Calculated properties

crystal	space group	case	measured	method	remark	result
Na₃ScCl₆	R3	-	-	DFT (r2SCAN)	-	energy of formation -2.25 eV/atom
HfNi₇	P-6m2	+1.2% shear strain between [1-100] and [0001]	-	MACE-MPA-0 (machine-learned potential)	-	energy relative to the unstrained cell 0.298 meV/atom; shear stress 0.666 GPa
Fe₈Rh₃Pt₂Ni₃	Amm2	-	-	DFT (PBEsol)	-	calculated band gap 0.00 eV
Zn3SiGe2C3S3	P31m	P31m order with 67% unlike pairs	-	PET-OMat-S (machine-learned potential)	-	volume 15.1 Å³/atom
Li₂MgY₃S₆	C2/m	-	-	PET-OMat-S (machine-learned potential)	-	shear modulus (Hill average) 36.63 GPa; Young's modulus (Hill average) 91.52 GPa; Poisson's ratio (Hill average) 0.249; longitudinal speed of sound in a polycrystal 5.631 km/s; transverse speed of sound in a polycrystal 3.255 km/s; elastic Debye temperature 397.0 K
C4H20B4Cl2N2O6	P-1	+1.6% uniaxial strain along [010]	-	HSE06+D3	-	calculated smallest direct gap 5.453 eV; hole mass (harmonic mean over directions) 5.151 m_e
MnIrCoAl	P4/nmm	-	-	DFT (r2SCAN)	-	longitudinal speed of sound in a polycrystal 5.340 km/s; transverse speed of sound in a polycrystal 3.005 km/s; elastic Debye temperature 424.5 K
In₃GaN₃Sb	P3m1	-	-	hybrid DFT (HSE06)	-	calculated band gap 0.00 eV
vacancy-ordered double perovskite cesium hexachloroplatinate(IV)	Fm-3m	+1.6% uniaxial strain along [110]	-	WC	-	energy relative to the unstrained cell 0.464 meV/atom; uniaxial stress, positive in tension 0.309 GPa
V4FeS4	I4/m	-	-	PBEsol+DMFT	-	largest lasting moment of a d shell in the paramagnet 2.306 μB; largest instantaneous moment of a d shell 2.655 μB
BaNiGe2	Cmcm	-	-	hybrid DFT (HSE06)	-	calculated band gap 0.00 eV
Ni2CuIn4	R-3m	-	-	DFT (PBEsol)	-	density of states within about 0.2 eV of the Fermi level 0.517 states/eV per atom; shear modulus (Hill average) 25.11 GPa; Young's modulus (Hill average) 68.96 GPa; elastic constant C11 118.9 GPa; elastic constant C12 77.98 GPa; elastic constant C13 76.99 GPa
V₇Rh₆	R-3m	-	-	DFT (r2SCAN)	doubtful	volume 14.2 Å³/atom
RhNi₂Cu₂Al₅	P4mm	+1% biaxial strain in the (001) plane, other dimensions held	-	DFT (r2SCAN)	-	mean distance to the nearest neighbour 2.531 Å; shortest distance from Ni to its first shell of neighbours 2.484 Å; longest distance from Ni to its first shell of neighbours 2.970 Å
Mn2FePtPd2	P4mm	-	-	DFT (r2SCAN)	not the ground state	reflectance at 589 nm 54.48 %; extinction coefficient at 589 nm 3.050; refractive index at 193 nm 1.084; extinction coefficient at 193 nm 1.852
PdCo₂Ni₂Si₁₀	R3m	at 3 GPa	-	DFT (r2SCAN)	-	density of states within about 0.4 eV of the Fermi level 0.200 states/eV per atom
C₁₄H₄S₁₂	P-1	at 4 GPa	-	HSE06+D3	-	longest distance from H to its first shell of neighbours 1.082 Å; change in volume -19.54 %
Zr2TiV6Mn3	Immm	-	-	hybrid DFT (HSE06)	-	calculated band gap 0.00 eV
LuAgO2	P63/mmc	+3.38% shear strain between [0001] and [1-100]	-	DFT (PBEsol)	-	energy relative to the unstrained cell 0.555 meV/atom; shear stress 0.343 GPa
BaCa₃O₄	Cmmm	-	-	SevenNet-0 (machine-learned potential)	-	volume 16.2 Å³/atom
GdAuAl₄Ge₂	R-3m	-	-	hybrid DFT (HSE06)	-	volume 20.0 Å³/atom
NaAg₂AlH₆	Fm-3m	-	-	PET-MAD-S 1.6 (machine-learned potential)	-	lowest optical phonon at the zone centre (negative if imaginary) -895.3 cm⁻¹
D019 Fe3Ge	P63/mmc	-	volume = 12.21 Å³/atom (diffraction)	CHGNet 0.3.0 (machine-learned potential)	-	volume 11.9 Å³/atom
K₆OSe₂	P-3m1	-	-	MACE-MPA-0 (machine-learned potential)	-	lowest optical phonon at the zone centre (negative if imaginary) -40.27 cm⁻¹